DFT results

With rVV10, we obtain for trigonal Ge2S2SeTe (P3m1) a ΔEf of -0.14 eV atom⁻¹.

With DFT-PBEsol, we obtain for trigonal Mg2LuAs2 (P-3m1) a DOS near EF (about ±0.2 eV) of 0.339 states/eV per atom, an isotropic shear modulus μ (Hill approximation) of 35.17 GPa, a Young's modulus (Voigt–Reuss–Hill average) of 90.27 GPa, an elastic constant C11 of 103.5 GPa, an elastic constant C12 of 52.64 GPa and an elastic constant C13 of 50.19 GPa.

Calculations on tetragonal VCuAl (P4/nmm) with hybrid DFT (HSE06) (remark: doubtful: it includes the strain energy of another functional's geometry) yield a ΔEf of -0.25 eV atom⁻¹.

With DFT-PBEsol, we obtain for tetragonal TaAgPtNi (I-4m2) an average volume per atom of 14.6 Å³/atom.

With DFT-PBEsol, we obtain for monoclinic ordered Ba0.2Ca0.8Te (C2/m) (-3% (001) biaxial strain) a longest Ba–neighbour distance in the first coordination sphere of 3.357 Å and a lattice strain perpendicular to the (001) planes of 2.141 %.

With AM05, we obtain for tetragonal ZrTi2TaGe2 (P4mm) an average volume per atom of 16.6 Å³/atom.

With DFT (r2SCAN), we obtain for WTaNbRu3 (P4mm) a ΔEf of -0.13 eV atom⁻¹.

Calculations on MgSbTe2Br (C2/m) with TASK yield a theoretical minimum vertical band gap of 2.142 eV.

Calculations on orthorhombic PtGeSe (Pca2_1) with DFT-PBEsol (remark: without LO-TO splitting) yield a highest optical phonon frequency at Γ of 257 cm-1.

Calculations on InAl2P2As (Imm2) with DFT-PBEsol yield an isotropic shear modulus μ (Hill approximation) of 38.56 GPa, a Young's modulus (Voigt–Reuss–Hill average) of 98.81 GPa, a Poisson's ratio from the Hill-averaged bulk and shear moduli of 0.281, an empirical Vickers hardness estimate of 5.822 GPa and a polycrystalline P-wave velocity of 5.835 km s⁻¹.

Calculations on orthorhombic PbSnS2 (Pmc2_1) with RPA@r2SCAN (remark: doubtful: it includes the strain energy of another functional's geometry) yield a ΔEf of -0.63 eV atom⁻¹.

With HSE06@PBE, we obtain for B1 sodium bromide (uniaxial strain ε = +1% along [110]) a theoretical minimum vertical band gap of 5.263 eV. When unstrained NaBr (Fm-3m) is measured, the band gap is 7.1 eV.

With DFT (r2SCAN), we obtain for InAl2NAs2 (I-4m2) (+3% biaxial strain in the (001) plane) an E_strained − E_unstrained of 14.80 meV/atom and an average in-plane stress (σxx + σyy)/2 (tensile > 0) of 4.112 GPa.

With DFT-PBEsol, we obtain for Cu2ScAlSe4 (I-42m) (+1.5% biaxial strain in the (001) plane) an E_strained − E_unstrained of 2.108 meV/atom and an average in-plane stress (σxx + σyy)/2 (tensile > 0) of 1.005 GPa.

With OFR2, we obtain for orthorhombic ordered Mo0.25W0.75 (Immm) an average volume per atom of 15.7 Å³/atom.

With DFT-PBEsol, we obtain for orthorhombic Fe2BiSbO8 (Immm) (uniaxial strain ε = +2.4% along [100]) an average volume per atom of 11.2 Å³/atom.

Calculations on Al2PAs (P-4m2) with PET-MAD-S 1.6 (machine-learned potential) yield an average volume per atom of 21.7 Å³/atom.

Calculations on tetragonal B2NP (P-4m2) with GFN1-xTB (tight binding) yield a theoretical minimum vertical band gap of 3.322 eV.

Calculations on tetragonal YSc2InN4 (I-4m2) (-2.4% (001) biaxial strain) with DFT-PBEsol yield a theoretical band gap of 0.60 eV.

Calculations on orthorhombic Ti2Pd (Fmmm) with DFT (LDA) yield a DOS near EF (about ±0.4 eV) of 0.808 states/eV per atom.

Calculations on orthorhombic Mg2Zn2STe3 (Pmm2) (uniaxial strain ε = +3% along [100]) with DFT-PBEsol (remark: doubtful) yield a total (electronic + ionic) dielectric constant of 10.3.

With MACE-MPA-0 (machine-learned potential), we obtain for rhombohedral RbRhSe2 (R-3m) (remark: without LO-TO splitting) a highest optical phonon frequency at Γ of 203 cm-1.

With DFT (LDA), we obtain for trigonal In2Bi2Te5 (P-3m1) a DOS near EF (about ±0.2 eV) of 0.367 states/eV per atom.

Calculations on Ni2AgZn (Fm-3m) (at 16 GPa) with DFT-PBEsol yield a wavenumber of the lowest-lying optical phonon at the Brillouin zone centre (negative if imaginary) of 206.3 cm-1.